AlCu2Ni3 (#12) by r2SCAN → lattice constant a 6.840 Å, lattice constant b 3.999 Å, lattice constant c 4.872 Å, density 8.230 g/cm³, mean distance to the nearest neighbour 2.426 Å, β of the conventional cell 91.03 °
TaCoTe2 (P21/c), at 3 GPa by r2SCAN+D3(BJ) → lattice constant a 7.940 Å, lattice constant b 6.188 Å, lattice constant c 7.638 Å, density 9.829 g/cm³, mean distance to the nearest neighbour 2.522 Å, shortest distance from Co to its first shell of neighbours 2.466 Å [experiment: TaCoTe2 (P21/c): a = 8.152, b = 6.265, c = 7.795 Å (298 K, powder X-ray diffraction, on the paper's own axes)]